First-principles data

At the PET-MAD-S 1.6 (machine-learned potential) level, intermetallic AuCuSn2 (P-3m1) shows a VRH shear modulus G of 27.75 GPa, a Hill Young's modulus E_H of 74.86 GPa, an elastic stiffness c11 of 111.8 GPa, an elastic stiffness c12 of 71.64 GPa, an elastic stiffness c13 of 55.75 GPa and an elastic stiffness c33 of 154.8 GPa.
According to PBEsol, Cr2Te3 (chromium(III) telluride) (R-3) (+0.5% biaxial strain in the (11-20) plane) has a computed bandgap of 0.00 eV.
According to PBE, Au2BiS3 (P21/c) (remark: doubtful: it includes the strain energy of another functional's geometry) has an E_form of -0.15 eV/atom.
According to rigid-ion Morse (force field), α-quartz SiO2 (P3121) has a Debye temperature derived from elastic moduli of 550.8 K. In experiments on it, the Debye temperature is 560 K (quartz, single crystal, low-temperature limit).
According to PET-OMAD-S (machine-learned potential), intermetallic Be2RuPt (P4/mmm) (+3.6% shear strain between [100] and [001]) has a strain energy of 4.440 meV atom⁻¹ and a τ_shear of 3.656 GPa.
According to MACE-MPA-0 (machine-learned potential), ordered WGe0.8Si1.2 (Cm) (+2% biaxial strain in the (001) plane) has a strain energy of 17.35 meV atom⁻¹ and an average in-plane normal stress (+ tensile, − compressive) of 9.394 GPa.
At the PBE level, intermetallic LuIn3 (Pm-3m) shows a mean distance to the closest neighbouring atom of 3.261 angstrom, a length of lattice vector a of 4.612 angstrom and an average of the 12 shortest interatomic distances from the In site of 3.261 angstrom. Measurements on it find a = 4.553 Å (diffraction).
According to PBE, Zr5C3Si2 (R-3m) (remark: doubtful: it includes the strain energy of another functional's geometry) has an E_form of -0.84 eV/atom.
According to PBE, Be2GaN2Cl (P-6m2) has a volume per atom of 10.1 A^3/atom.
According to LDA, intermetallic Fe3Co4 (R-3m) has an E_form of 0.01 eV/atom.
According to PBE, HfNbCN (R3m) has an electronic DOS in a window of about ±0.2 eV centered on the Fermi energy of 0.326 states/eV per atom and a mean Fermi velocity ⟨v_F⟩ of 6.748 10⁵ m/s.
According to PBEsol, cubic gallium phosphide has an energy relative to wurtzite of -8.95 meV atom⁻¹.
According to vdW-DF, ZrO2 (zirconia) (P4_2/nmc) (+3.6% biaxial strain in the (001) plane) has a volume per atom of 12.7 A^3/atom. Measurements on unstrained ZrO2 (P42/nmc) find a volume of 11.16 Å³/atom (diffraction).
At the rVV10 level, AlBN2 (P-3m1) shows an electronic DOS in a window of about ±0.2 eV centered on the Fermi energy of 0.401 states/eV per atom.
According to PBE, ordered Zr0.5Ti0.5O2 (Cmmm) (-1.6% biaxial strain in the (100) plane) has a maximum first-shell bond length around titanium of 1.983 angstrom and a lattice strain perpendicular to the (100) planes of 0.745 %.
At the WC level, K3TaO8 (I-42m) (-0.75% biaxial strain in the (001) plane) (remark: doubtful) shows a directional harmonic mean hole mass ⟨1/m_h*⟩⁻¹ of 3.572 m_e.
At the SCAN level, In2AlAs2Sb (P3m1) (at 2 GPa) shows a volume per atom of 27.3 A^3/atom.
At the PET-OMat-S (machine-learned potential) level, intermetallic Fe2PtNi5 (Pmmm) (-3.6% biaxial strain in the (100) plane, other dimensions held) shows a strain energy of 32.35 meV atom⁻¹ and an average in-plane normal stress (+ tensile, − compressive) of -15.08 GPa.
At the PBE+D3(BJ) level, ZrSnTe4 (zirconium tin telluride) (P-3m1) shows a bulk modulus of 33 GPa.
At the HSE06 level, WMoS2Te2 (P3m1) shows a computed minimum direct band gap of 1.723 eV.
At the rev-vdW-DF2 level, GeBi2Sb2Te7 (P-3m1) (-1.5% uniaxial strain along [11-20]) shows a computed minimum direct band gap of 0.216 eV.
According to PET-OMat-S (machine-learned potential), PbSiO3 (lead metasilicate) (Pm-3m) (-1.6% biaxial strain in the (111) plane) has a strain energy of 9.151 meV atom⁻¹ and an average in-plane normal stress (+ tensile, − compressive) of -8.913 GPa.
At the PBE level, an atomically thin sheet of TiSnSe4 (titanium tin selenide) shows a WF of 5.81 eV.
At the PBE+D3(BJ) level, CsAgO (cesium silver oxide) (I4/mmm) shows a volume per atom of 26.8 A^3/atom. In experiments on CsAgO (I4/mmm), the volume is 26.96 Å³/atom (diffraction).
At the PET-OMAD-S (machine-learned potential) level, intermetallic Sc2Ni2Sn (P4/mbm) (-0.75% uniaxial strain along [001]) shows a strain energy of 0.206 meV atom⁻¹ and a uniaxial normal stress (compression negative) of -0.546 GPa.
At the LDA level, Ag3Cu3Sb2 (silver copper antimonide) (Pmm2) shows a D_calc of 9.673 g cm⁻³, a mean distance to the closest neighbouring atom of 2.662 angstrom, a length of lattice vector a of 4.247 angstrom, a b lattice parameter of 5.654 angstrom, a length of lattice vector c of 5.417 angstrom and an average of the 12 shortest interatomic distances from the Sb site of 2.902 angstrom.
According to HSE06, SnSeO5 (Pnma) (on the lattice of SnSO5) has a computed bandgap of 1.63 eV.
According to optB88-vdW, HfTiZr2O8 (P-42m) (-1% uniaxial strain along [001]) has a volume per atom of 10.9 A^3/atom.
At the LDA level, Sr3HfNb2O9 (strontium hafnium niobium oxide) (Cmmm) (at 2 GPa) shows a length of lattice vector a of 5.660 angstrom, a b lattice parameter of 16.97 angstrom, a length of lattice vector c of 3.999 angstrom, a D_calc of 6.668 g cm⁻³, a mean distance to the closest neighbouring atom of 2.156 angstrom and an average of the 6 shortest interatomic distances from the Nb site of 1.991 angstrom.
At the PET-OMAD-S (machine-learned potential) level, ScBN2 (P4/mmm) (remark: without LO-TO splitting) shows a highest optical phonon frequency at Γ of 745 1/cm.
According to RPBE, LaAlO3 (R-3) has a computed bandgap of 4.09 eV. In the lab, LaAlO3 (amorphous) shows a band gap of 5.6 eV.
At the MACE-MPA-0 (machine-learned potential) level, Hf3GeO8 (C2/m) shows an E_form of -3.18 eV/atom.